First-principles data

We ran r2SCAN+D3(BJ) on v_Zr (q = 0) (site 1 of 2) in trigonal Hf3Zr2S3Se7 (P3m1) (supercell of 45 atoms) (remark: doubtful: the moment doesn't fit the electron count, so bands are partly filled on this k-mesh) and found that its calculated E_gap (HOMO-LUMO) is 0.000 eV.
We ran PBEsol on v_Al (q = 0) in trigonal AlCu2GaO4 (P-3m1) (supercell of 32 atoms) and found that its average outward displacement of the defect's nearest neighbors is 0.157 Å and its maximum host-atom displacement Δr_max is 0.159 Å.
When the (110) surface of tetragonal PtCu (P4mm) (d_slab = 5.8 Å) is calculated with PBE (remark: doubtful: it includes the strain energy of another functional's geometry), the surface formation energy is 1.76 J m⁻².
We ran PET-MAD-S 1.6 (machine-learned potential) on the (11-20) surface of rhombohedral HgCdSeTe (R3m) (d_slab = 9.1 Å) and found that its surface formation energy is 0.24 J m⁻².
When v_S (q = 0) (site 2 of 2) in hexagonal KS (dipotassium disulfide) (P-62m) (supercell of 36 atoms) is calculated with HSE06@PBE, the calculated largest energy gap near the Fermi level is 2.715 eV and the calculated E_gap (HOMO-LUMO) is 2.715 eV.
When the (100) surface of orthorhombic BAl2As2Sb (Imm2) (d_slab = 3.9 Å) is calculated with PBEsol, the average nearest-neighbour interatomic distance is 2.186 Å, the distance between the top and bottom atomic planes of the slab is 2.630 Å and the shortest interatomic distance is 2.033 Å.
When the (001) surface of rocksalt zirconium(III) nitride (Fm-3m) (d_slab = 6.8 Å) is calculated with PBEsol (remark: doubtful), the workfunction is 2.29 eV. Experimentally, ZrN (Fm-3m) has a work function of 3.9 eV.
We ran PBEsol on v_Ga (q = 0) (site 2 of 3) in rhombohedral Ga3AlP3As (R3m) (supercell of 32 atoms) (remark: doubtful) and found that its total magnetic moment per cell is 0.185 μB and its largest local magnetic moment (spin contribution) is 0.041 μB.
We ran PBEsol on the (100) surface of orthorhombic Sc2GaN3 (Cmc21) (d_slab = 10.7 Å) and found that its calculated lowest direct bandgap is 1.056 eV.
When a (010) film of WMoSi4 (about 8 Å thick ({001} on the underlying tetragonal axes)) is calculated with RPBE, the workfunction is 4.34 eV.
We ran rev-vdW-DF2 on a 2D form of 2H-tungsten(IV) telluride (layer count 4) and found that its energy of cleavage is 0.35 J m⁻².
We ran r2SCAN on Mo_Ti (q = 0) (site 3 of 3) in orthorhombic Ti3MoSi4 (Pmmm) (biaxial ε_∥ = -1.5%, (010) plane in the ordered lattice's basis, cell size 32 atoms, μ_i at pure-element values) and found that its defect formation energy is 1.27 eV.
When Ag4OF (P2/m) is calculated with SCAN, the density of states N(E) averaged over approximately E_F ± 0.4 eV is 0.241 states/eV per atom.
We ran PBEsol on the (010) surface of monoclinic V2TaMoC4 (C2/m) (d_slab = 4.5 Å) and found that its density of states N(E) averaged over approximately E_F ± 0.2 eV is 0.694 states/eV per atom.
We ran PBE on the (100) surface of orthorhombic TiNb (Cmmm) (d_slab = 9.8 Å) and found that its workfunction is 3.45 eV.
When orthorhombic MgPtMnO4 (Imma) is calculated with TPSS, the calculated band gap is 0.38 eV.
When InGaAl2Sb4 (Cm) is calculated with MACE-MPA-0 (machine-learned potential) (remark: without LO-TO splitting), the top zone-centre optical mode is 285 cm-1.
We ran PBE on the (111) surface of Mo3Ni (Pm-3m) (8.8 Å film) and found that its workfunction is 4.77 eV.
We ran PET-OMat-S (machine-learned potential) on the (11-20) surface of trigonal InAuNiSn (P3m1) (d_slab = 6.2 Å) and found that its surface formation energy is 0.79 J m⁻².
When tetragonal InGa2Bi3 (I-4m2) is calculated with PET-OMat-S (machine-learned potential), the average volume per atom is 36.0 Å³/atom.
We ran r2SCAN on the (100) surface of tetragonal Tl2CdGeTe4 (I-42m) (d_slab = 4.2 Å) and found that its average nearest-neighbour interatomic distance is 2.883 Å, its distance between the top and bottom atomic planes of the slab is 2.871 Å and its shortest interatomic distance is 2.619 Å.
We ran PBE on the (11-20) surface of PtSeTe (P3m1) (9.8 Å film) and found that its workfunction is 4.69 eV.
We ran rev-vdW-DF2 on the (11-20) surface of trigonal Ga3AlAs4 (P3m1) (d_slab = 10.0 Å) (remark: doubtful: it includes the strain energy of another functional's geometry) and found that its surface formation energy is 0.70 J m⁻².
When MnFeNi2 (Pmmm) is calculated with MEAM (force field) (remark: not the ground state), the polycrystalline shear modulus in the Voigt-Reuss-Hill approximation is 69.28 GPa and the aggregate Young's modulus Y (VRH) is 183.4 GPa.
We ran r2SCAN+rVV10 on Hf substituting for Bi (3-fold site) in alpha-Bi2SeO5 (Aem2) (1 in 8) and found that its calculated largest energy gap near the Fermi level is 2.592 eV and its calculated E_gap (HOMO-LUMO) is 0.000 eV.
When the (110) surface of NiCuAl (F-43m) (3.9 Å film) is calculated with LDA, the density of states N(E) averaged over approximately E_F ± 0.2 eV is 0.447 states/eV per atom.
We ran PBEsol on trigonal InAlNSb (P3m1) and found that its bulk modulus B is 71 GPa.
We ran PBEsol on hexagonal GeSb (germanium antimonide) (P63/mmc) and found that its density of states N(E) averaged over approximately E_F ± 0.4 eV is 0.484 states/eV per atom.
When tetragonal CaCo2As2 (I4/mmm) is calculated with LDA, the density of states N(E) averaged over approximately E_F ± 0.2 eV is 0.657 states/eV per atom, the spin polarization around the Fermi energy is 14.81 % and the largest local magnetic moment (spin contribution) is 0.571 μB. Experimentally, CaCo2As2 (I4/mmm) has an ordered moment of 0.37 μB (for Co, 10 K, saturation magnetisation).
We ran PBE+D3(BJ) on a 2D form of monoclinic TiMo2VTe8 (Pm) (layer count 2) and found that its energy of cleavage is 0.75 J m⁻².
When tetragonal Na2MgS2 (P-4m2) is calculated with PBEsol, the average volume per atom is 24.6 Å³/atom.
We ran MACE-MPA-0 (machine-learned potential) on triclinic MnReSb8 (P1) and found that its polycrystalline shear modulus in the Voigt-Reuss-Hill approximation is 27.58 GPa, its aggregate Young's modulus Y (VRH) is 69.48 GPa, its ω_max(Γ) of the simulation cell is 213.8 cm-1, its Poisson's ratio (Hill) is 0.260, its v_L (polycrystal) is 3.354 km/s and its v_t (polycrystal) is 1.911 km/s.